Simulation summary

ordered Cd₀.₅Hg₀.₂₅Zn₀.₂₅Se₀.₇₅S₀.₂₅ in Pmm2 (under biaxial strain of +2.4% in the (001) plane, other dimensions fixed) was studied in mBJ, where its theoretical band gap equals 1.4 eV.
Br1 Cs4 I1 O1 in I4mm was studied in PBEsol, where its volume equals 44 Å³ per atom.
Be1 Cd1 S1 Se1 in P3m1 was studied in optB86b-vdW, where its mean electron mass equals 0.20 electron masses.
Experiment gives NbS (P-6m2) a volume of 15.55 Å³/atom (diffraction). Within LDA, niobium monosulfide in Pm3̄m is found to have a volume of 18 Å³ per atom.
Within r2SCAN, C2 Mg1 Sb2 in P3̄m1 is found to have an energy of formation of 0.5 eV per atom.
Ag2 Au1 Zn1 in P4/mmm (constrained to the AuCu₂Zn lattice) was studied in HSE06 (remark: without LO-TO splitting), where its top optical phonon equals 249 cm⁻¹.
Ge1 Si3 Sn2 in I4̄m2 was studied in PBEsol, where its volume equals 25 Å³ per atom.
Within r2SCAN, Ca2 O6 Pb1 Zr1 in R3 is found to have a mean electron mass of 0.71 electron masses.
O2 S1 Sb2 in P2₁/m was studied in SCAN+rVV10, where its mean electron mass equals 0.83 electron masses.
Se2 Te1 Y2 in Immm (constrained to the Sc₂Se₂Te lattice) was studied in HSE12, where its theoretical band gap equals 1.5 eV.
Experimentally, ZrS2 (phase not stated) has a band gap of 1.68 eV (indirect). Within HSE06+D3(BJ), ZrS2 in R-3m is found to have a theoretical band gap of 1.6 eV.
Within PBEsol, Hf2 Mo1 Pt1 in Fm3̄m is found to have an energy of formation of -0.6 eV per atom.
Within HLE16, Cu2 Li1 S4 V1 in P4̄2m is found to have a mean electron mass of 3.51 electron masses.
Measurements on SrSnO3 (Pnma) find a volume of 13.07 Å³/atom (diffraction). Within rigid-ion Morse (force field), strontium stannate in R3̄c is found to have a volume of 13 Å³ per atom.
Be1 Ge1 N2 in I4̄2d was studied in r2SCAN, where its volume equals 9 Å³ per atom.
Within r2SCAN, F1 I1 O1 Sn2 in Cmme is found to have a volume of 22 Å³ per atom.